Simulation summary

- LaAu₂ZnIn (P4/nmm): MACE-MPA-0 (machine-learned potential) (remark: doubtful: it relaxed to a cell whose proportions differ from the given one's by over 8%) formation energy -0.5 eV per atom
- orthorhombic MnCoSi: MACE-MPA-0 (machine-learned potential) volume 12 Å³ per atom; vs lab value: volume 12.27 Å³/atom (diffraction)
- Ga2PAs (Cm), +1% biaxial strain in the (010) plane: TASK calculated smallest direct gap 2.123 eV; vs lab value: GaP0.5As0.5 (alloy, F-43m): smallest direct gap 2.04 eV (polycrystal, 1e+17 carriers per cm³, 300 K, electroreflectance)
- Cu2Ga2Se2TeS (P1): hybrid DFT (HSE06) calculated band gap 1.5 eV
- sodium uranate(V) (Pm3̄m): LDA+U (remark: doubtful) lowest optical phonon at the zone centre (negative if imaginary) -92.28 cm⁻¹
- NbRh₆Ga (P4/mmm): DFT (PBEsol) formation energy -0.4 eV per atom
- SiCl4 (I-43m), at 0.5 GPa: r2SCAN+rVV10 electron effective mass 0.72 electron masses
- PbMoF₆ (I4/m): PET-OMat-S (machine-learned potential) energy relative to the R-3m structure -46.76 meV/atom
- Ni₆PtGe₄ (P3m1): DFT (r2SCAN) volume 13 Å³ per atom
- UCo₂Si₂ (Fmmm), (001) biaxial strain, ε = +3%: MACE-MPA-0 (machine-learned potential) volume 15 Å³ per atom
- Au2In2S3Te (C2): DFT (PBEsol) density 6.982 g/cm³, lattice constant a 12.41 Å, lattice constant b 5.955 Å, lattice constant c 6.084 Å, β of the conventional cell 116.4 °, mean distance from the Au site to its 4 nearest neighbours 2.671 Å
- Sr₂LaTaO₆ (R3̄): SevenNet-0 (machine-learned potential) formation energy -3.1 eV per atom
- Mg3Pt2Sn2 (R-3m): hybrid DFT (HSE06) formation energy -0.6 eV per atom
- LiHg₂InSe₂S₂ (P4̄), (001) plane strained biaxially by +2%, remaining dimensions unchanged: DFT (r2SCAN) mean distance to the nearest neighbour 2.556 Å, shortest distance from In to its first shell of neighbours 2.510 Å, longest distance from In to its first shell of neighbours 2.613 Å
- CaNi₂AlIn (I4̄m2): DFT (r2SCAN) density of states within about 0.2 eV of the Fermi level 0.571 states/eV per atom
- RbCdSbCl₆ (P312): DFT (PBEsol) (remark: doubtful) electron effective mass 1.07 electron masses
- LaPt₂SbAs (P4/nmm): r2SCAN+SOC volume 21 Å³ per atom
- Sr₂RuAlO₆ (Fm3̄m): hybrid DFT (HSE06) (remark: not the ground state) largest spin moment on one atom 2.072 μB
- Na₃CrH₆ (C2/m), (001) biaxial strain, ε = -1%: hybrid DFT (HSE06) calculated band gap 4.5 eV
- cadmium iron oxide (Imma): DFT (PBEsol) lowest optical phonon at the zone centre (negative if imaginary) -62.80 cm⁻¹
- BeLi₂F₄ (I4̄2m): TASK hole mass (harmonic mean over directions) 2.307 m_e
- ordered Cs₂.₅K₀.₅As (P6̄m2): DFT (PBEsol) volume 44 Å³ per atom
- Sr₃GeH₂ (Cmcm): r2SCAN+rVV10 calculated band gap 0.6 eV
- HgPb4Se5 (R-3m): hybrid DFT (HSE06) volume 28 Å³ per atom
- MoAu₇ (P6̄m2): AM05 calculated band gap 0.0 eV
- Ba₄BiO₆ (R3̄c): DFT (PBEsol) formation energy -2.3 eV per atom
- ZrCoSi (Pnma), (010) biaxial strain, ε = -1.2%: SevenNet-0 (machine-learned potential) volume 15 Å³ per atom
- SrPbCl₆ (R3̄): DFT (r2SCAN) calculated smallest direct gap 1.947 eV
- AgLiWO4 (I-4), on the lattice of NaLiWO4: hybrid DFT (HSE06) calculated band gap 4.3 eV
- orthorhombic MgSiN2 (Pna21): AK13 onset of strong absorption (10 per μm) 6.794 eV, reflectance at 589 nm 10.06 %, refractive index at 589 nm 1.929, extinction coefficient at 589 nm 0.000, refractive index at 193 nm 2.487, extinction coefficient at 193 nm 0.049
- Ta2W4C3N3 (P3m1): hybrid DFT (HSE06) volume 10 Å³ per atom
- Ga₇N₂P₂As₃ (Cm): r2SCAN+rVV10 formation energy -0.3 eV per atom